With PET-MAD-S 1.6 (machine-learned potential), we obtain for ReMo2WB8 [Pm] a formation energy of -0.37 eV per atom. With optB86b-vdW, we obtain for Sc2Ag2C [R-3m] (remark: doubtful: it includes the strain energy of another functional's geometry) a formation energy of -0.36 eV per atom. Calculations on RhPS [P213] with HSE06 yield a formation energy of -0.97 eV per atom. Calculations on ZrSc5N6 [C2/m] with r2SCAN yield a formation energy of -2.20 eV per atom. Calculations on In4Au6PdCu5 [Fmmm] with PBEsol yield a formation energy of -0.13 eV per atom. With PBEsol, we obtain for Pt5Se2S2 [Pc] a formation energy of -0.35 eV per atom. Calculations on In4Cr2Se7S [Cm] with r2SCAN yield a formation energy of -0.71 eV per atom. With HSE06, we obtain for Na3K5O4 [Imm2] a formation energy of -1.02 eV per atom. With LAK, we obtain for CrClBr2 [C2/m] (remark: doubtful: it includes the strain energy of another functional's geometry) a formation energy of -1.37 eV per atom. Calculations on chalcopyrite copper gallium ditelluride [I-42d] with MACE-MPA-0+D3(BJ) (machine-learned potential) yield a formation energy of -0.22 eV per atom. In experiments on it, the formation enthalpy is -168.2 kJ/mol, or -0.4358 eV/atom. Calculations on InAu6Sb [P-6m2] with HSE06 yield a formation energy of -0.03 eV per atom. Calculations on Zn6Au2Pd [C2/m] with mBEEF (remark: doubtful: it includes the strain energy of another functional's geometry) yield a formation energy of -0.30 eV per atom. With LDA, we obtain for Al2Ga3InN6 [C2] (remark: doubtful: it includes the strain energy of another functional's geometry) a formation energy of -1.00 eV per atom. With rev-vdW-DF2, we obtain for an atomically thin sheet of VHfS2Te2 [P2/m] (1 layer) a formation energy of -0.80 eV per atom. With PBEsol, we obtain for FeCo2Si [Pm-3m] a formation energy of -0.36 eV per atom. In experiments on FeCo2Si (Fm-3m), the formation enthalpy is -154 kJ/mol, or -0.398 eV/atom (powder, 298 K, high-temperature direct synthesis calorimetry). With AM05, we obtain for Sc6Ru3Ir2 [Immm] (remark: doubtful: it includes the strain energy of another functional's geometry) a formation energy of -0.58 eV per atom. With GAM, we obtain for BiSb3As4Se4 [Cm] (remark: doubtful: it includes the strain energy of another functional's geometry) a formation energy of 0.02 eV per atom. With HSE06, we obtain for BiSc2SbO8 [Cmmm] (remark: doubtful: it includes the strain energy of another functional's geometry) a formation energy of -2.20 eV per atom. With r2SCAN, we obtain for La2Rh2Ga [Cmce] a formation energy of -0.85 eV per atom. Calculations on a sheet of Ni5AsTe2 [I4/mmm] (1 layer) with r2SCAN+rVV10 yield a formation energy of -0.14 eV per atom. With mBEEF, we obtain for Zr2Ir6B [Fm-3m] a formation energy of -0.85 eV per atom. With r2SCAN+SOC, we obtain for InPt2Ca2 [C2/c] (remark: doubtful: it includes the strain energy of another functional's geometry) a formation energy of -0.95 eV per atom. Calculations on SnSSe [Pccm] with PET-MAD-S 1.6+D3(BJ) (machine-learned potential) yield a formation energy of -0.36 eV per atom. Calculations on Bi4P4TeS3 [Pm] with PBEsol yield a formation energy of -0.06 eV per atom.